Calculated properties

CAM-B3LYP run on P-phase sodium niobate, geometry: r2SCAN finished: calculated minimum direct band gap = 6.99 eV [lab value: smallest direct gap 4.45 eV (295 K, spectroscopic ellipsometry)]
r2SCAN0 run on rock-salt lithium hydride finished: low-frequency dielectric constant = 13 [lab value: static permittivity 12.9]
HSEsol run on orthorhombic mercuric sulfate [#31] finished: atomic volume = 13 Å^3/atom [lab value: volume 12.59 Å³/atom (diffraction)]
BEEF-vdW run on tetragonal neodymium ditelluride [#129] finished: a-axis length = 4.555 Å, lattice constant c = 9.169 Å [lab value: a = 4.377, c = 9.06 Å (Cu2Sb type)]
BLYP run on gamma-germanium nitride finished: formation energy from the elements = 0.3 eV/atom [lab value: Ge3N4 (phase not stated): formation enthalpy -68.2 kJ/mol (298 K)]
DFT-HSE06 run on nitinol austenite finished: spin magnetic moment of Ti = 0.69 μB, spin magnetic moment of Ni = 1.20 μB
LAK run on monoclinic titanium trisulfide [#11] finished: calculated minimum direct band gap = 0.68 eV [lab value: band gap 1.3 eV]
G0W0 from HSE06 run on zinc-blende InP [F-43m], on the r2SCAN+rVV10 structure finished: calculated minimum direct band gap = 1.59 eV [lab value: band gap 1.35 eV (cubic (-43m))]
HSEsol run on cubic neodymium hexaboride [#221] finished: shear modulus of a randomly oriented polycrystal = 118 GPa, E_iso = 292 GPa, effective isotropic Poisson ratio = 0.240, elastic stiffness c11 = 502 GPa, elastic stiffness c12 = 30.3 GPa, elastic stiffness c13 = 30.3 GPa [lab value: C11 469 GPa (single crystal, 200 K, ultrasonic), C12 73 GPa (single crystal, 200 K, ultrasonic)]
DFT-r2SCAN run on A15 vanadium-gallium [#223] finished: a-axis length = 4.816 Å [lab value: a = 4.815 Å (Cr3Si type (A15))]
DFT-r2SCAN run on B27 iron monoboride (remark: in its own antiferromagnetic order) finished: magnetization M = 0.0 Bohr magnetons per atom [lab value: saturation moment per atom 0.56 μB (extrapolated to 0 K)]
revPBE+D3 run on orthorhombic strontium pyroniobate [#36] finished: low-frequency dielectric constant = 53 [lab value: static permittivity 42 (at 100 kHz)]
revTPSS run on YAH (yttrium orthoaluminate) finished: formation energy from the elements = -3.3 eV/atom [lab value: YAlO3 (perovskite, Pnma): formation enthalpy -1813.4 kJ/mol (298 K)]
optB88-vdW run on Cr5Si3 [I4/mcm] finished: spin magnetic moment of Cr = 0.00 μB, spin magnetic moment of Si = 0.00 μB
vdW-DF2 run on tetragonal lanthanum copper oxysulfide [#129] finished: formation energy from the elements = -2.2 eV/atom
optB88-vdW run on monoclinic erbium chloride [#12] finished: atomic volume = 29 Å^3/atom
MS2 run on rock-salt potassium chloride (remark: without LO-TO splitting) finished: highest Γ-point phonon frequency = 141 cm-1 [lab value: highest zone-centre phonon 145.4 cm⁻¹]
revPBE run on Sc5Pb3 [P63/mcm] finished: a-axis length = 8.623 Å, lattice constant c = 6.252 Å [lab value: a = 8.467, c = 6.158 Å (diffraction)]
B3LYP run on orthorhombic Cs2CuNbSe4 [#70] finished: calculated minimum direct band gap = 3.23 eV
revPBE run on fluorite-type AuGa2 finished: formation energy from the elements = -0.2 eV/atom
PBE0 run on rock-salt cesium fluoride finished: shear modulus of a randomly oriented polycrystal = 10.1 GPa, E_iso = 26.2 GPa, effective isotropic Poisson ratio = 0.304, elastic stiffness c11 = 40.8 GPa, elastic stiffness c12 = 13.0 GPa, elastic stiffness c13 = 13.0 GPa [lab value: shear modulus 9.61 GPa (NaCl structure, polycrystal, 298 K, Voigt-Reuss-Hill average of single-crystal constants, from single-crystal elastic constants), Young's modulus 25.41 GPa (NaCl structure, polycrystal, 298 K, Voigt-Reuss-Hill average of single-crystal constants, from single-crystal elastic constants), Poisson's ratio 0.318 (Voigt-Reuss-Hill average of Haussühl's measured elastic constants), C11 44.06 GPa (NaCl structure), C12 15.4 GPa (rocksalt)]
DFT-PBEsol run on hexagonal tungsten tetraboride [#194] finished: elastic stiffness c33 = 1002 GPa, elastic stiffness c44 = 173 GPa, elastic stiffness c66 = 220 GPa
revPBE run on Aurivillius-phase strontium bismuth niobate [#36] (remark: without LO-TO splitting) finished: highest Γ-point phonon frequency = 831 cm-1
DFT-HSE06 run on wadeite-type potassium tetrasilicate finished: a-axis length = 6.634 Å, lattice constant c = 9.534 Å [lab value: a = 6.612, c = 9.51 Å (diffraction)]
revPBE+D3 run on CsH2PO4 [P21/m] finished: elastic stiffness c33 = 33.3 GPa, elastic stiffness c44 = 8.1 GPa, elastic stiffness c66 = 6.2 GPa
MS2 run on cesium bismuth bromide perovskite finished: a-axis length = 8.047 Å, lattice constant c = 9.938 Å [lab value: a = 7.985 Å (layered vacancy-ordered triple perovskite, powder XRD)]
HSEsol run on brownmillerite-type Sr2Co2O5 [#46] finished: shear modulus of a randomly oriented polycrystal = 57.1 GPa, E_iso = 148 GPa, effective isotropic Poisson ratio = 0.300, elastic stiffness c11 = 189 GPa, elastic stiffness c12 = 102 GPa, elastic stiffness c13 = 83.8 GPa
revPBE+D3 run on dolerophanite (copper oxysulfate) (remark: in its own antiferromagnetic order) finished: magnetization M = 0.0 Bohr magnetons per atom [lab value: CuS0.5O2.5 (alloy, C2/m): saturation moment per atom 0.0575 μB (along b, 1.5 K, neutron diffraction)]
BEEF-vdW run on monoclinic violet tungsten oxide [#10] finished: magnetization M = 0.0 Bohr magnetons per atom
revPBE+D3 run on AlTi4N3 [P63/mmc] (remark: the same as without the splitting, since it is a metal in revPBE+D3) finished: highest zone-center phonon frequency with LO-TO splitting = 642 cm-1
OFR2 run on cubic uranium trisilicide [#221] finished: a-axis length = 3.995 Å [lab value: a = 4.04 Å (Cu3Au type)]
r2SCAN+D4 run on La5Si3 [I4/mcm] finished: magnetization M = 0.1 Bohr magnetons per atom